HSE06 hybrid DFT gives Ba3Sc4O9 (R-3) (+3% biaxial strain in the (11-20) plane) a computed E_g^dir of 5.006 eV.
PET-MAD-S 1.6 (machine-learned potential) gives Y₃Sc₂InN₆ (P4/mmm) a lowest ω_opt(Γ) (< 0 if imaginary) of 89.19 cm-1.
r2SCAN meta-GGA predicts that MgZn₃S₃Te (P3m1) has an E_form of -0.91 eV per atom.
DFT (PBEsol) predicts that LuSF (P4/nmm) has a volume of 15.0 Å³/atom. In experiments on LuSF (R-3m), the volume is 18.72 Å³/atom (diffraction).
r2SCAN meta-GGA predicts that D0c Pt₃Al has a volume of 14.8 Å³/atom.
AK13 predicts that AgCd2AlS4 (I-42m) has an electron band mass of 0.33 mₑ.
TASK predicts that Mn₂Hg₂STe₃ (R3m) has a computed energy gap of 0.00 eV.
r2SCAN meta-GGA gives LiIrSe₂ (P3̄m1) an E_form of -0.77 eV per atom.